First-principles data

Calculations on monoclinic zirconium molybdenum oxide ZrMo2O8 [C2/m] (+1.6% uniaxial deformation along [001]) with vdW-DF-cx yield a hole effective mass (harmonic mean over directions) of 2.268 m₀.

Calculations on orthorhombic Fe-Co-Pd-Pt compound FeCo4Pd2Pt3 [Pmm2] (at 15 GPa) with SevenNet-l3i5 (machine-learned potential) yield an average volume per atom of 12.7 Å³/atom.

Calculations on tetragonal Al4GaN4As [I-4m2] (-1.5% uniaxial deformation along [001]) with GGA-PBEsol (remark: doubtful) yield a reflectance R at λ = 589 nm of 9.164 %, a n(589 nm) of 1.834 and an Im(ñ) at 589 nm of 0.212.

Calculations on WS3 [Pm-3m] (-0.5% uniaxial strain along [111]) with DFT-LDA (remark: doubtful: the k-mesh, or the interpolation on it, may be too coarse) yield an average volume per atom of 24.6 Å³/atom.

With r2SCAN+SOC, we obtain for IrCu5 [P4/mmm] a N(E) within ~0.2 eV of E_F of 0.524 states/eV per atom.

With GGA-PBEsol, we obtain for cubic Ag-Sn-Bi compound AgSnBi [P-43m] a N(E) within ~0.4 eV of E_F of 0.505 states/eV per atom and a maximum zone-centre vibrational frequency of the computational cell of 135.2 1/cm.

With GGA-PBEsol, we obtain for trigonal Mg2Pb2SSe3 [P3m1] a hole effective mass (harmonic mean over directions) of 0.950 m₀.

Calculations on wurtzite-derived Mg2PN3 with PET-OMAD-S (machine-learned potential) yield an average volume per atom of 10.8 Å³/atom. Experimentally, it has a volume of 10.87 Å³/atom (diffraction).

With HSE06 hybrid DFT, we obtain for hexagonal scandium tin carbide Sc3SnC2 [P63/mmc] an average volume per atom of 16.7 Å³/atom.

With HSE06 hybrid DFT, we obtain for wurtzite BP [P63mc] (shear strain of +2.25% between the [1-100] and [11-20] directions) an average nearest-neighbor distance ⟨d_NN⟩ of 1.942 Å, a shortest P nearest-neighbour distance of 1.942 Å and a first-shell P bond distance (max.) of 1.973 Å.

Calculations on hexagonal Pd-Ni compound PdNi5 [P-62m] with PBEsol+SOC yield a total magnetic moment per atom of 0.59 μB per atom.

With GGA-PBEsol, we obtain for MnS [P42/mnm] (at 7.5 GPa) a calculated band gap E_g of 0.00 eV.